Computed values

Formula & Space group & Case & Functional & Result & measured \\
\hline
ThCr2Si2-type LaCo$_2$P$_2$ & - & at 6 GPa & r2SCAN+SOC & DOS within ~0.2 eV of E$_F$ 0.558 states/eV per atom; maximum local spin moment 0.665 μ_B; highest atom-resolved orbital moment m$_L$ in absolute value 0.014 μ_B & LaCo2P2 (tetragonal, I4/mmm) at ambient pressure: ordered moment = 0.4 μB (for Co) \\
tetragonal sodium cadmium tin selenide (Na$_2$CdSnSe$_4$) & I$\bar{4}$ & - & HSE06 & calculated energy gap 2.33 eV & - \\